First-principles data

Q: What does PBEsol give for Sc-doped layered hexagonal GaN (25% of cation sites, layers held flat) (epitaxial constraint: wurtzite-phase (0001), biaxial strain 0%, single quasirandom configuration, Ga36Sc12N48) (remark: not checked against measurements)?
A: The lattice constant a is 3.268 Å and the lattice constant c is 4.884 Å.

Q: What does r²SCAN+rVV10 give for wurtzite ZnO containing 50 at.% magnesium relative to total cations ((0001) film, +1% epitaxial strain, one Zn24Mg24O48 SQS supercell) (remark: not checked against measurements)?
A: The lattice constant a is 3.280 Å and the lattice constant c is 5.069 Å.

Q: What does LDA give for silicon-doped wurtzite GaN (18.8% of the cation sites) with 6.25% compensating cation vacancies (zero external stress, random alloy modelled by one Ga36Si9N48 SQS) (remark: not checked against measurements)?
A: The lattice constant a is 3.107 Å and the lattice constant c is 5.072 Å.

Q: What does LDA give for rutile-structured TiO2 with 2 aluminum substituted for titanium and 1 missing oxygen atom per 24 formula units (lowest arrangement found, stress-free, space group Amm2, the ideal rutile cell's axes a ≤ b) (remark: not checked against measurements)?
A: The lattice constant a is 4.540 Å, the lattice constant b is 4.540 Å, the lattice constant c is 2.919 Å, the volume per formula unit is 30.07 Å³ and the largest deviation of a cell angle from 90° is 0.6 degrees.

Q: What does LDA give for defective rutile TiO2 with 4 Ti substituted by Ta and 1 additional Ti atom removed in a cell of 12 formula units (lowest arrangement found, stress-free, space group Pmmm, the ideal rutile cell's axes a ≤ b) (remark: not checked against measurements; the rutile cell can't hold a distortion that may lower it)?
A: The lattice constant a is 4.625 Å, the lattice constant b is 4.625 Å, the lattice constant c is 2.970 Å and the volume per formula unit is 31.77 Å³.

Measurements on GaAs (F-43m) find a = 5.65 Å (zincblende, 298 K).
Q: What does PBEsol give for zinc-blende GaAs (space group F-43m)?
A: The lattice constant a is 5.683 Å.

Task: estimate the r²SCAN+rVV10 result for rock salt AlN with Ga on 66.7% of the cation sites (stress-free, one quasi-random Ga32Al16N48 cell).
Answer: lattice constant a 4.155 Å

Task: estimate the PBEsol result for wurtzite GaN containing 50 at.% indium relative to total cations (zero external stress, random alloy modelled by one Ga24In24N48 SQS) (remark: not checked against measurements).
Answer: lattice constant a 3.359 Å and lattice constant c 5.443 Å

Q: What does r²SCAN give for FeTaP (space group #62) (cell setting with b < a < c)?
A: The lattice constant a is 6.081 Å, the lattice constant b is 3.568 Å and the lattice constant c is 6.877 Å.

Q: What does r²SCAN+rVV10 give for rock salt GaN with Sb on 4.17% of the cation sites (stress-free, one quasi-random Ga46Sb2N48 cell) (remark: not checked against measurements; an electronic state is unsure)?
A: The lattice constant a is 4.250 Å.

As measured, Ga3Hf (I4/mmm) has a = 3.878, c = 9.017 Å (polycrystal, powder X-ray diffraction).
Q: What does PBEsol give for TiAl3-type Ga3Hf?
A: The lattice constant a is 3.844 Å and the lattice constant c is 8.955 Å.

Task: estimate the r²SCAN result for Ca-Hf co-doped wurtzite AlN with 16.7% Ca and 16.7% Hf on the cation sites ((0001) film, +1% epitaxial strain, one Al32Ca8Hf8N48 SQS supercell) (remark: not checked against measurements).
Answer: lattice constant a 3.335 Å and lattice constant c 5.102 Å

Q: What does LDA give for (Ga, H) co-doped anatase TiO2 (1 Ga_Ti + 1 H_i in 8 f.u.) (stress-free P1 structure, lowest-energy arrangement identified, parent anatase axes, a ≤ b) (remark: not checked against measurements)?
A: The lattice constant a is 3.725 Å, the lattice constant b is 3.735 Å, the lattice constant c is 9.551 Å, the volume per formula unit is 33.22 Å³ and the largest deviation of a cell angle from 90° is 0.4 degrees.

Q: What does r²SCAN+rVV10 give for wurtzite AlN containing 27.1 at.% scandium relative to total cations ((0001) film, +1% epitaxial strain, one Al35Sc13N48 SQS supercell) (remark: not checked against measurements)?
A: The lattice constant a is 3.261 Å and the lattice constant c is 4.951 Å.

Q: What does HSE06 give for polar orthorhombic (Pca21) Hf0.5Zr0.5O2 with Ce on 3.12% of the cation sites (zero external stress, random alloy modelled by one Zr16Hf15CeO64 SQS) (remark: not checked against measurements)?
A: The lattice constant a is 5.266 Å, the lattice constant b is 5.059 Å and the lattice constant c is 5.086 Å.

Q: What does PBEsol give for zb-Al0.67Sc0.33N with 12.5% of the cations replaced by Be and 4.17% of the N sites left vacant for charge compensation (zero external stress, random alloy modelled by one Al26Sc16Be6N46 SQS) (remark: not checked against measurements)?
A: The lattice constant a is 4.504 Å.

Task: estimate the r²SCAN result for Co2ZrSi2 (space group #139).
Answer: lattice constant a 3.719 Å and lattice constant c 9.602 Å

Task: estimate the PBEsol result for polar orthorhombic (Pca21) HfO2 with Sr on 3.12% of the cation sites and compensating vacancies on 1.56% of the O sites ((001) film at +2% biaxial strain, one quasi-random Hf31SrO63 cell) (remark: not checked against measurements).
Answer: lattice constant a 5.345 Å, lattice constant b 5.123 Å and lattice constant c 5.007 Å

Q: What does r²SCAN give for Si-doped layered hexagonal Al0.67Sc0.33N with charge-compensating cation vacancies (Si on 6.25%, vacancies on 2.08% of cation sites), layers held flat (zero external stress, random alloy modelled by one Al28Sc16Si3N48 SQS) (remark: not checked against measurements)?
A: The lattice constant a is 3.415 Å and the lattice constant c is 4.309 Å.

Q: What does r²SCAN+rVV10 give for Pca2₁ ZrO2 with 6.25% Al on cation sites, compensated by vacancies on 1.56% of O sites ((001) film, +2% epitaxial strain, one Zr30Al2O63 SQS supercell) (remark: not checked against measurements; the polar phase is strongly distorted)?
A: The lattice constant a is 5.362 Å, the lattice constant b is 5.145 Å and the lattice constant c is 5.012 Å.

Q: What does PBEsol give for rutile TiO2 codoped with 1 Ga_Ti and 1 Sb_Ti per 8 f.u. (Imm2 symmetry, lowest in energy of the configurations tested, relaxed at zero stress, axes as in ideal rutile (a ≤ b)) (remark: not checked against measurements)?
A: The lattice constant a is 4.608 Å, the lattice constant b is 4.608 Å, the lattice constant c is 2.969 Å, the volume per formula unit is 31.51 Å³ and the largest deviation of a cell angle from 90° is 0.2 degrees.

Q: What does PBEsol give for rock-salt Al0.67Sc0.33N with 18.8% Hf substitution and 6.25% compensating cation vacancies (both per cation site) (zero external stress, random alloy modelled by one Al20Sc16Hf9N48 SQS) (remark: not checked against measurements)?
A: The lattice constant a is 4.327 Å.

Task: estimate the PBEsol result for Y-doped layered hexagonal Al0.75Sc0.25N (12.5% of cation sites, layers held flat) (zero external stress, random alloy modelled by one Al30Sc12Y6N48 SQS) (remark: not checked against measurements).
Answer: lattice constant a 3.489 Å and lattice constant c 4.360 Å

Task: estimate the LDA result for vacancy-compensated Ge-doped zinc-blende GaN (Ge on 18.8% and vacancies on 6.25% of cation sites) (zero external stress, random alloy modelled by one Ga36Ge9N48 SQS) (remark: not checked against measurements).
Answer: lattice constant a 4.445 Å